Simulation summary

Calculations on antifluorite Li2Te (space group No. 225) (-1.2% strain applied along the [111] axis) with GW (G0W0@PBE) yield a theoretical band gap of 3.67 eV.
With r2SCAN, we obtain for Ti2MoAl5 (space group No. 123) a mean atomic volume of 15.5 Å³ per atom.
With GLLB-SC, we obtain for BaCdF4 (space group No. 123) (remark: doubtful) a hole effective mass (harmonic mean over directions) of 2.042 m₀.
With PET-OMAD-S (machine-learned potential), we obtain for MgZnO2 (space group Cm) a Voigt–Reuss–Hill shear modulus of 41.01 GPa, an E_Hill of 111.2 GPa, a highest Γ-point phonon frequency of the simulation cell of 537.6 1/cm, a ZnO–MgO mixing energy (P63mc endmembers as reference) of -5.961 meV atom⁻¹, a Poisson's ratio (Voigt–Reuss–Hill average) of 0.356 and a longitudinal sound speed in the polycrystalline material of 6.561 km/s.
Calculations on Cu2O (space group Pn-3m) (-0.5% biaxial strain in the (001) plane) with PBEsol yield a theoretical minimum vertical band gap of 0.540 eV. In the lab, unstrained Cu2O (Pn-3m) shows a band gap of 2.2 eV (direct).
Calculations on Ba2MgWS6 (space group Fm-3m) with HSE06 yield a theoretical band gap of 0.37 eV.
With PBE+D2, we obtain for w-BN (space group No. 186) (+0.8% biaxial strain parallel to (11-20)) a hole effective mass (harmonic mean over directions) of 0.694 m₀.
Calculations on ScY2GaN4 (space group R-3m) with PBEsol (remark: without LO-TO splitting) yield a maximum zone-center phonon frequency (no LO-TO splitting) of 603 1/cm.
Calculations on Rb (space group No. 225) with rev-vdW-DF2 yield a D(E) averaged from about 0.2 eV below to about 0.2 eV above EF of 0.904 states/eV per atom, an average vF of 7.101 10⁵ m/s and a ΔE vs. BCC of -3.98 meV atom⁻¹.
With GLLB-SC, we obtain for wurtzite AlN (space group No. 186) a hole effective mass (harmonic mean over directions) of 0.710 m₀.
With PBEsol, we obtain for hexagonal Ag2O (space group No. 164) a mean atomic volume of 13.7 Å³ per atom. Experimentally, Ag2O (Pn-3m) has a volume of 17.98 Å³/atom (diffraction).
Calculations on ScGaN2 (space group No. 115) (using the ScAlN2 cell parameters) with HSE06 yield a theoretical minimum vertical band gap of 4.317 eV.
With r2SCAN, we obtain for ZrIn (space group No. 129) an E_f of -0.18 eV/atom.
With PBEsol, we obtain for Y2BiAs (space group No. 123) a theoretical band gap of 0.00 eV.
Calculations on TiOs (space group No. 221) (using the HfOs cell parameters) with rev-vdW-DF2 yield a D(E) averaged from about 0.2 eV below to about 0.2 eV above EF of 0.224 states/eV per atom, a Voigt–Reuss–Hill shear modulus of 86.76 GPa, an E_Hill of 210.3 GPa, an elastic tensor component C11 of 272.2 GPa, an elastic tensor component C12 of 46.37 GPa and an elastic tensor component C44 of 72.66 GPa.
Calculations on HgAl2S4 (space group No. 82) with PBE yield a mean atomic volume of 23.5 Å³ per atom. In the lab, HgAl2S4 (I-4) shows a volume of 22.07 Å³/atom (diffraction).
Calculations on Os (space group P63/mmc) with PBEsol (remark: doubtful) yield an average vF of 8.015 10⁵ m/s.
With PBEsol, we obtain for InAl2Sb2As (space group No. 119) a CBM effective mass of 0.04 m₀.
With PBE, we obtain for SrGa2 (space group No. 191) a D(E) averaged from about 0.2 eV below to about 0.2 eV above EF of 0.467 states/eV per atom and an average vF of 5.188 10⁵ m/s.
Calculations on AlB2N3 (space group I-4m2) (+1.6% biaxial strain in the (001) plane) with GW (G0W0@PBE) yield a theoretical band gap of 4.62 eV.
With r2SCAN, we obtain for AlBP2 (space group No. 115) a hole effective mass (harmonic mean over directions) of 0.319 m₀.
With PET-OMAD-S (machine-learned potential), we obtain for LiBSiO4 (space group No. 82) (+1.6% biaxial strain parallel to (001)) a mean atomic volume of 9.7 Å³ per atom. Measurements on unstrained LiBSiO4 (I-4) find a volume of 9.29 Å³/atom (diffraction).
With Stillinger-Weber (force field), we obtain for CdZnS2 (space group P-4m2) (+2.4% biaxial strain in the (001) plane) (remark: without LO-TO splitting) a maximum zone-center phonon frequency (no LO-TO splitting) of 436 1/cm.
With PBE, we obtain for Li (space group Fm-3m) a mean atomic volume of 20.2 Å³ per atom. Experiment gives Li (Fm-3m) a volume of 21.35 Å³/atom (diffraction).
Calculations on B2NP (space group No. 115) with PBE yield a theoretical minimum vertical band gap of 0.496 eV.
Calculations on LuScInN3 (space group No. 107) with PBEsol yield a θD from elastic constants of 550.6 K.
Calculations on LaRu2Si2 (space group No. 139) with SevenNet-0 (machine-learned potential) yield an E_f of -0.90 eV/atom.
Calculations on WMoCAl (space group No. 156) (using the WMoCSi cell parameters) with PBE yield a D(E) averaged from about 0.2 eV below to about 0.2 eV above EF of 0.501 states/eV per atom and an average vF of 3.681 10⁵ m/s.
Calculations on Lu3TiH8 (space group Pm-3m) with PBE (remark: doubtful) yield a LuH2–TiH2 mixing energy (Fm-3m endmembers as reference) of 17.87 meV atom⁻¹.
With PBE+D3, we obtain for Si2P2O (space group No. 36) (remark: doubtful: it includes the strain energy of another functional's geometry) an E_f of -0.80 eV/atom.
With PET-OMat-S+D3(BJ) (machine-learned potential), we obtain for BaPb2P2 (space group No. 164) a bulk elastic modulus of 38 GPa.
With PBEsol, we obtain for TaWSi4 (space group P4/mmm) a D(E) averaged from about 0.2 eV below to about 0.2 eV above EF of 0.212 states/eV per atom, an unscreened plasma energy averaged over polarisation directions of 3.843 eV, an unscreened plasma energy in the basal plane of 4.445 eV, a c-axis Drude plasma frequency of 2.188 eV, a mean ρ0 × λ over crystal directions of 22.73 10⁻¹⁶ Ω m² and a bulk resistivity × MFP, basal plane of 17.12 10⁻¹⁶ Ω m².